Calculated properties

formula; space group; system; method; remark; result; observed
ordered GaP0.75As0.25; P3m1, No. 156; under biaxial strain of -0.5% in the (11-20) plane; r2SCAN; -; (11-20) out-of-plane strain 0.266 %; -
GeZr2S3Se3; P3m1, No. 156; -; r2SCAN+rVV10; -; "lattice parameter a 3.659 angstrom; c 17.97 angstrom; crystallographic density D_x 4.689 g/cc; ⟨d_NN⟩ 2.569 angstrom; shortest Se nearest-neighbour distance 2.569 angstrom; maximum distance from Se to its first-shell neighbors 2.679 angstrom"; -
Cu2SnS3; Imm2; -1% biaxial strain in the (001) plane; MACE-MPA-0 (machine-learned potential); -; atomic volume 20 Å³ per atom; unstrained Cu2SnS3 (Cc): volume = 20.11 Å³/atom (diffraction)
Ba2Sr2P2O; I4/mmm, No. 139; -; LDA; -; calculated energy gap 0.5 eV; -
ordered Mg0.5Hg0.5Te; P-4m2, No. 115; under biaxial strain of -0.5% in the (001) plane; vdW-DF3-opt1; -; "E_strained − E_unstrained 0.189 meV atom⁻¹; mean biaxial stress (tension positive) -0.179 GPa"; -
MgYNO; Pmc2_1, No. 26; -; PBEsol; -; static dielectric constant ε_0 16; -
ZrNi4Ga; F-43m; -; LDA; doubtful: it includes the strain energy of another functional's geometry; E_f -0.5 eV per atom; -
MnCoZn4; P4/mmm, No. 123; -; PBEsol; -; wavenumber of the lowest-lying optical phonon at the Brillouin zone centre (negative if imaginary) 89.44 cm^-1; -
ZrNiAgAl; P-6m2, No. 187; -; PBEsol; -; room-temperature resistivity 49 uOhm cm; -
KRuF6; R-3, No. 148; -; TASK; -; magnetic moment per atom 0.4 Bohr magnetons per atom; -
Zn2SnSiSbP3; P1; -; PET-MAD-S 1.6 (machine-learned potential); -; E_f -0.2 eV per atom; -
Ga4NPAs2; I-4, No. 82; -; r2SCAN; -; atomic volume 19 Å³ per atom; -
HfMnAu4; P4/mmm; -; HSE12s; without LO-TO splitting; highest phonon wavenumber at q = 0 (without LO–TO splitting) 171 cm^-1; -
InGa2BSb4; R3m, No. 160; -; r2SCAN; -; wavenumber of the lowest-lying optical phonon at the Brillouin zone centre (negative if imaginary) 32.83 cm^-1; -
ordered Ga0.75Al0.25N; I-42m, No. 121; -4.5% [001] uniaxial strain, lateral dimensions fixed; CHGNet 0.3.0 (machine-learned potential); -; wavenumber of the lowest-lying optical phonon at the Brillouin zone centre (negative if imaginary) 167.2 cm^-1; -
Ta2HfMoP4; P3m1; -; PET-MAD-S 1.6 (machine-learned potential); -; atomic volume 16 Å³ per atom; -
Ba2In3Sn; Cm, No. 8; -; r2SCAN; -; "electronic density of states near the Fermi level (within about 0.2 eV) 0.387 states/eV per atom; polarization-averaged intraband plasma energy 2.325 eV; product of resistivity and electron mean free path, averaged over directions 41.68 10⁻¹⁶ Ω m²"; -
RbKHgTe; F-43m, No. 216; -; PET-OMat-S (machine-learned potential); -; "polycrystalline longitudinal sound velocity 2.228 km s⁻¹; transverse acoustic velocity v_T in polycrystalline form 1.282 km s⁻¹; Debye temperature from elastic constants 124.5 K"; -
ordered ZnS0.4Te0.6; R3m, No. 160; -; r2SCAN+D3(BJ); -; E_f -0.7 eV per atom; -
Ca2N2Cl; C2/c, No. 15; -; HISS; doubtful: a missing or small moment may come from starting with too little spin, or none; calculated energy gap 0.0 eV; -
NbW4Mo; C2/m, No. 12; uniaxially strained by -3% along [010]; HSE06; -; atomic volume 16 Å³ per atom; -
LiTaO2; P6_3/mmc, No. 194; -; MACE-MPA-0 (machine-learned potential); without LO-TO splitting; highest phonon wavenumber at q = 0 (without LO–TO splitting) 574 cm^-1; -
cubic spinel Ge2SiN4; -; under biaxial strain of +2% in the (111) plane; HSE06; -; calculated energy gap 2.7 eV; -
ordered In0.6Al0.4P0.6As0.4; Imm2, No. 44; under biaxial strain of -2% in the (001) plane; HSE06; without LO-TO splitting; highest phonon wavenumber at q = 0 (without LO–TO splitting) 436 cm^-1; -
cubic ZnS; -; uniaxially strained by -1% along [001]; r2SCAN+D4; -; atomic volume 19 Å³ per atom; unstrained ZnS (F-43m): volume = 19.09 Å³/atom (diffraction)
KHSe; R3m, No. 160; -; HSE06; -; conduction-band effective mass 0.34 m_0; -
In2Al2SbAs3; P-4m2; +1.5% uniaxial strain along [001]; SCAN0; -; calculated minimum direct band gap 1.817 eV; -
Ga4C3; R-3m, No. 166; under biaxial strain of +1.6% in the (0001) plane; HSE06; -; atomic volume 13 Å³ per atom; -
K2MnCl4Br2; I4/mmm, No. 139; under biaxial strain of -1.2% in the (001) plane; EV93; -; magnetic moment per atom 0.3 Bohr magnetons per atom; -
Ti3NbAl4; Pm, No. 6; -; PET-OMAD-S (machine-learned potential); -; "G_H 68.50 GPa; VRH-averaged elastic modulus E 172.0 GPa; maximum phonon frequency at Γ (simulation cell) 348.0 cm^-1; E_mix (ref. TiAl and NbAl, both Pnma) -10.17 meV atom⁻¹; Hill-averaged Poisson ratio 0.256; polycrystalline longitudinal sound velocity 6.838 km s⁻¹"; -
TiSnPtS6; R3, No. 146; pressure: 4 GPa; r2SCAN+D3(BJ); -; atomic volume 19 Å³ per atom; -
InGa5NPBi4; Pmm2; -; r2SCAN; -; "crystallographic density D_x 7.055 g/cc; ⟨d_NN⟩ 2.376 angstrom; lattice parameter a 4.207 angstrom; cell parameter along the b axis 12.63 angstrom; c 5.953 angstrom; average Bi-site bond length (4 nearest neighbors) 2.761 angstrom"; -